DFT results

Crystal & Space group & Case & Method & Computed E$_g$ [eV] & lab value \\
\hline
BeCd3S2Se2 & R3m & +1% biaxial strain in the (10-10) plane, other dimensions held & BEEF-vdW & 0.71 & - \\
ScGe$_2$ & Cmcm, #63 & - & HISS & 0.00 & band gap = 0 eV (a metal, no gap) \\
ScSi$_2$NbO$_8$ & I$\bar{4}$, #82 & - & DFT (PBEsol) & 2.89 & - \\
ZnCd$_2$MgSe$_4$ & P$\bar{4}$2m, #111 & - & HSE06 hybrid DFT & 2.11 & - \\
Zn$_3$Ca$_2$SSe$_4$ & R3m, #160 & - & HSE06 hybrid DFT & 2.47 & - \\
Al$_2$In$_2$PAs$_3$ & Cm, #8 & - & HSE06 hybrid DFT & 1.66 & - \\
tetragonal Cu$_{2}$CdPbTe$_{4}$ & I-42m & - & HSE06 hybrid DFT & 0.00 & - \\
AlAgSe$_2$ & P3m1, #156 & uniaxial [1$\bar{1}$00] strain of +0.5% & HSE06 hybrid DFT & 1.87 & unstrained AlAgSe2 (I-42d): band gap = 2.7 eV (powder, diffuse reflectance) \\
Cd$_3$MgTe$_4$ & Amm2, #38 & - & HSE06 hybrid DFT & 1.85 & - \\
BaSe3 & P4/mbm & - & HSE06 hybrid DFT & 1.64 & BaSe3 (P-421m): band gap = 1.6 eV (powder, optical absorption edge) \\
AlIn$_4$P$_5$ & Imm2, #44 & - & HSE03 & 1.61 & Al0.2In0.8P (P63mc): band gap = 1.8 eV (nanostructure, 300 K, broad cathodoluminescence peak assigned to the shell) \\
Y$_2$CdSiO$_6$ & R$\bar{3}$, #148 & constrained to the CdLa$_2$SiO$_6$ lattice & sX-LDA & 4.44 & - \\